[r2SCAN meta-GGA] Cr2NbWN4 in P3m1, biaxially strained by -0.8% in the (0001) plane: theoretical band gap = 0.00 eV
[HSE03] TiCu2Al in Fm-3m, biaxially strained by +2.4% in the (111) plane: theoretical band gap = 0.00 eV
[DD-PBE0] CClN in I4mm: theoretical band gap = 9.85 eV
[r2SCAN meta-GGA] Cu3Ir4 in I4/mmm: theoretical band gap = 0.00 eV
[HSE06 hybrid DFT] GaAl3P3As in Pm: theoretical band gap = 2.04 eV
[SG4] Cd5Pb3S7Te in Cm: theoretical band gap = 1.57 eV
[rev-vdW-DF2] barium disilicide in P6/mmm: theoretical band gap = 0.00 eV; vs observed: BaSi2 (Pnma): band gap = 1.24 eV (diffuse reflectance)
[vdW-DF3-opt1] NaLiBeGeSe4 in I-4, uniaxially strained by +0.5% along [001]: theoretical band gap = 2.08 eV
[GLLB-SC] rutile germanium dioxide: theoretical band gap = 3.44 eV; vs observed: band gap = 4.68 eV (rutile)
[DD-r2SCANH] C6H8N3O5Re in P-1: theoretical band gap = 5.94 eV
[DFT (PBEsol)] CdZn4S2Se3 in I-4m2: theoretical band gap = 1.19 eV
[DFT (PBEsol)] NiTi in P31m, under 4 GPa pressure: theoretical band gap = 0.00 eV; vs observed: NiTi (austenite, Pm-3m) at ambient pressure: band gap = 0 eV (metallic, no gap)
[DFT (PBEsol)] LiBSe2 in I-42d: theoretical band gap = 1.82 eV
[HSE12] Mn2CoGe in P4/mmm, biaxially strained by +3% in the (001) plane (remark: doubtful: it relaxed to a cell whose proportions differ from the given one's by over 8%): theoretical band gap = 0.00 eV
[HSE06 hybrid DFT] CsHg in P-1: theoretical band gap = 0.00 eV
[GW (G₀W₀@PBE)] CaTiPb2O6 in P4mm, +1.5% equibiaxial strain in (001), other strain components zero: theoretical band gap = 1.17 eV